Q: What does LDA give for α-quartz SiO2 in P3221 (at 4.5 GPa)?
A: The volume is 11.0 Å³ per atom.
When SiO2 (P3221) at ambient pressure is measured, the volume is 12.57 Å³/atom (diffraction).

Task: estimate the HSE06 result for tetragonal NbAu in P4/nmm.
Answer: volume 17.6 Å³ per atom

Q: What does r²SCAN give for rhombohedral NaAgBr2 in R-3m?
A: The volume is 25.3 Å³ per atom.

Task: estimate the PET-OMAD-S (machine-learned potential) result for cubic ScZrRhCu in F-43m ((001) biaxial strain, ε = +2.25%).
Answer: volume 17.0 Å³ per atom